DFT results

- Ga2Pt3Si4 (space group Pmmn, no. 59): r²SCAN bulk elastic modulus 158 GPa
- LuCuZnSe3 (space group R3m): r²SCAN ionisation energy of a hydrogen-like donor 73.2 meV, aB* of a hydrogen-like donor 7.4 angstrom, ε_static (point-charge screening) 13.1
- Lu2S3 (space group Ia-3), Fe on Lu's site: r2SCAN, against HSE06's band edges EC − ED 2.98 eV, acceptor level above the VBM 1.63 eV, distance of the deepest charge transition level from the closer band edge 1.60 eV
- Zn8Ta7O24(HCO3) (space group Pm, no. 6): r2SCANh magnetic moment per atom 0.00 μB/atom
- BiKSe2 (space group R-3m, no. 166): HSE06 calculated smallest direct gap 2.10 eV; vs measured: BiKSe2 (alloy, Fm-3m): band gap = 0.84 eV (diffuse reflectance)
- Ag4Sr12Te15 (space group C2/m, no. 12): r²SCAN formation energy from the elements -1.54 eV/atom
- Ir2La2O7 (space group Cmc21, no. 36): r²SCAN average volume per atom 13.0 Å^3/atom
- cubic Laves phase Mo2Zr: r²SCAN energy of adsorption of NH3 (r²SCAN meta-GGA) -1.28 eV
- PdYSb (space group P63mc, no. 186), (0001) facet: r2SCAN+rVV10 specific surface energy 1.54 J/m^2
- LiGeO2F (space group C2/m, no. 12): G₀W₀@r2SCAN (with r2SCAN's spin-orbit coupling added) calculated min. direct gap (G0W0, incl. SOC) 7.68 eV, calculated direct QP gap minus fundamental QP gap (G_0W_0, SOC included) 0.27 eV
- Os2Ga5Si (space group Pc): r²SCAN magnetic moment per atom 0.00 μB/atom
- magnesium oxide (space group P63/mmc, no. 194), (10-12) facet: r²SCAN specific surface energy 2.09 J/m^2; vs measured: MgO (Fm-3m): mean surface energy = 1 J/m² (298 K, in vacuum)
- MoV7Ta7PoO40 (space group Cm, no. 8): r2SCANh calculated bandgap energy 3.46 eV
- Co8Hf6Sc3 (space group I4/mmm, no. 139): r²SCAN ρ 10.11 g/cm³, formation energy ΔEcp relative to the most competing phases 17 meV atom⁻¹, crystal binding energy relative to isolated atoms 5.54 eV/atom, electronic density of states at the Fermi level N(EF) 0.52 per eV per atom
- Pb2In3Cu3Pt2Hf5 (space group Cm, no. 8): HSE06 calculated smallest direct gap 0.50 eV, calculated band gap including spin-orbit coupling 0.25 eV
- MoTa6N7 (space group P-6, no. 174), (24-61) facet: r²SCAN specific surface energy 2.93 J/m^2
- ZnGdCsSe3 (space group Cmcm, no. 63), neutral Zn-site vacancy (V_Zn), Zn-rich regime: r2SCAN+rVV10 ΔEf 3.18 eV
- ZnLi2SiTe4 (space group I-4, no. 82): r2SCAN+rVV10 ρ 4.45 g/cm³, formation energy ΔEcp relative to the most competing phases 3 meV atom⁻¹, crystal binding energy relative to isolated atoms 3.08 eV/atom
- Al3CuNi2 (space group P-3m1, no. 164): r²SCAN formation energy from the elements -0.54 eV/atom
- PbCdPtPd (space group Cmcm, no. 63): r²SCAN shear modulus 33 GPa, Young's modulus (Y) 90 GPa
- CsBa5Ti17NbSb24 (space group Fmm2): r2SCAN+rVV10 ρ 6.49 g/cm³, formation energy ΔEcp relative to the most competing phases 1 meV atom⁻¹, crystal binding energy relative to isolated atoms 4.27 eV/atom, electronic density of states at the Fermi level N(EF) 0.35 per eV per atom
- Am2Sr2O5 (space group Cmcm, no. 63): r²SCAN formation energy from the elements -3.04 eV/atom
- NaBaBi(BO3)2 (space group P-1): r2SCAN+rVV10, without spin-orbit coupling, averaged at 300 K, over all directions ⟨mh*⟩ 6.72 m₀
- Hf3Zn3N (space group Fd-3m): r²SCAN elongation of the equilibrium crystal shape 1, equilibrium morphology flatness 1, weighted surface energy of the Wulff shape 2.01 J/m^2, formation energy E_f of 5 nm NPs -0.563 eV/atom, Wulff shape sphericity Ψ 0.98
- Ag2MnSiO4 (space group Pmn21): r2SCAN+rVV10 ρ 5.73 g/cm³, formation energy ΔEcp relative to the most competing phases 245 meV atom⁻¹, crystal binding energy relative to isolated atoms 4.93 eV/atom
- BiCuCa (space group P63/mmc, no. 194): r2SCAN+rVV10 average volume per atom 24.4 Å^3/atom
- ThSc8La7O24 (space group Pm, no. 6), (10-1) facet: r²SCAN specific surface energy 1.15 J/m^2
- ZnMnRbAs2 (space group I-4m2, no. 119), (001) facet: r²SCAN specific surface energy 0.32 J/m^2
- Ga4Sc2O9 (space group C2/m, no. 12): r²SCAN magnetic moment per atom 0.00 μB/atom
- BaThRu2Si2 (space group Pmma): r²SCAN specific surface energy of the easiest face in its most favourable termination 0.26 J/m^2, electron work function for the energetically most favorable surface orientation and termination 2.06 eV
- Be3ZnSe4 (space group C2, no. 5): r2SCAN+rVV10 shear modulus 48 GPa, Young's modulus (Y) 120 GPa
- Al25Y2N27 (space group P3m1, no. 156): r²SCAN magnetic moment per atom 0.00 μB/atom